Simulation summary

PET-OMat-S (machine-learned potential) predicts that Hf1 N6 Ti2 Zr3 (space group Cm) (biaxially strained by +0.5% in the (001) plane) has a V/N of 11.4 A^3/atom.

PBE predicts that TiW7 (space group P2/m) has a density of states N(E) averaged over approximately E_F ± 0.2 eV of 0.462 states/eV per atom.

When Si (Fd-3m) is measured, the highest zone-centre phonon is 520.9 cm⁻¹ (Raman). PBE predicts that 4H-Si (space group P63/mmc) (remark: without LO-TO splitting) has a top zone-centre optical mode of 501 cm^-1.

PBEsol gives Al1 Cr4 N3 (space group P63/mmc) a magnetic moment of 0.75 Bohr magnetons per atom.

PBE gives Co3 Cu4 Pt1 (space group P3m1) (remark: doubtful: it includes the strain energy of another functional's geometry) a formation energy of 0.09 eV per atom.

PBEsol gives CdZnAl4O8 (space group F-43m) (at 20 GPa) a V/N of 9.2 A^3/atom.

PET-MAD-S 1.6 (machine-learned potential) gives ordered TlCl0.25Br0.75 (space group Cmmm) a compression modulus of 21 GPa.

PBEsol predicts that Cu2 Ga1 O4 Sc1 (space group P-3m1) has a polycrystalline shear modulus in the Voigt-Reuss-Hill approximation of 50.18 GPa, an isotropic Young's modulus in the Voigt–Reuss–Hill (VRH) scheme of 135.8 GPa, a c11 of 215.7 GPa, a c12 of 80.64 GPa and a c13 of 109.0 GPa.

MACE-MPA-0 (machine-learned potential) gives Fe1 Pd1 Sc1 (space group Imma) a formation energy of -0.40 eV per atom.

PET-OMAD-S+D3(BJ) (machine-learned potential) predicts that ordered In0.5Al1.5AsN (space group C2) has a formation energy of -0.59 eV per atom.

MACE-MPA-0 (machine-learned potential) predicts that Ir1 Pt3 Si4 (space group Pm) (biaxially strained by -1.5% in the (001) plane) has a V/N of 14.8 A^3/atom.

vdW-DF-cx predicts that ordered Mg0.6Cd0.4O (space group I4/mmm) (biaxially strained by -1.2% in the (100) plane) has a V/N of 11.2 A^3/atom.

PBEsol gives Ce1 Li2 Se4 Y1 (space group C2/m) a mass density of 5.044 g/cm³, a mean nearest-neighbor separation of 2.781 Å, a length of lattice vector a of 12.95 Å, a b-axis length of 4.078 Å, a c of 7.081 Å and a β (conventional cell) of 100.4 °.

MACE-MPA-0 (machine-learned potential) gives a 2D form of ordered Sn0.75Ge0.25S0.25Se1.75 (isotropic in-plane strain of +1%) a strain energy of 1.824 meV per atom and a mean in-plane 2D stress (positive = tensile) of 0.684 N/m.

PBE predicts that Pd2 Sm1 Zn2 (space group I4/mmm) has a magnetic moment of 1.21 Bohr magnetons per atom.

PBEsol gives Hf1 O6 Si2 (space group C222) a mass density of 3.587 g/cm³, a mean nearest-neighbor separation of 1.657 Å, a length of lattice vector a of 5.188 Å, a b-axis length of 9.853 Å, a c of 5.990 Å and an avg. NN distance at the Hf site (4 neighbors) of 1.935 Å.